Simulation summary

We ran DFT-HSE06 on Cu2ZnGeTe3S [Cm] and found that its calculated band gap is 0.60 eV.

When CeNi$_{5}$B$_{2}$ [Immm] is calculated with DFT-r2SCAN, the calculated band gap is 0.00 eV.

When Nb$_{2}$In [I4/mmm] is calculated with DFT-r2SCAN, the calculated band gap is 0.00 eV.

We ran DFT-HSE06 on LiPa3O8 [C2] and found that its calculated band gap is 4.76 eV.

We ran r²SCANh on Au$_{8}$Sc$_{7}$CrS$_{16}$ [R$\bar{3}$m] and found that its calculated band gap is 2.00 eV.

We ran GW (G₀W₀@r²SCAN) on Ba$_{2}$ErBiO$_{6}$ [C2/m] (start: r²SCAN) (remark: 4f levels left out) and found that its calculated band gap is 4.30 eV.

Experiment gives Na2Ca2(CO3)3 (Amm2) an optical gap of 6.05 eV (powder, UV cutoff edge in diffuse reflectance). We ran DFT-HSE06 on Na$_{2}$Ca$_{2}$(CO$_{3}$)$_{3}$ [Amm2] and found that its calculated band gap is 6.74 eV.

We ran DFT-HSE06 on ZnBeSe$_{2}$ [I$\bar{4}$2d] and found that its calculated band gap is 3.61 eV.

We ran DFT-r2SCAN on Pr$_{2}$Ni$_{2}$Hg [Cmmm] (remark: 4f levels left out) and found that its calculated band gap is 0.00 eV.

We ran DFT-HSE06 on La4Zr3O12 [R-3] and found that its calculated band gap is 5.55 eV.

We ran DD-r²SCANH with spin-orbit coupling on Pd2Se3 [Pmmn] and found that its calculated band gap is 0.67 eV.

When ScNb(PO$_{4}$)$_{2}$(SO$_{4}$) [Cc] is calculated with r²SCANh, the calculated band gap is 3.95 eV.

We ran DFT-r2SCAN on ScTi$_{3}$N [Pmn2$_{1}$] and found that its calculated band gap is 0.00 eV.

When YCu$_{8}$Ga$_{7}$O$_{16}$ [C2/m] is calculated with r²SCANh, the calculated band gap is 2.20 eV.

When ScMg$_{2}$Al [Pmmm] is calculated with DFT-r2SCAN, the calculated band gap is 0.00 eV.

When Sm$_{2}$O$_{2}$Te [I4/mmm] is calculated with DFT-r2SCAN (remark: 4f levels left out), the calculated band gap is 1.80 eV.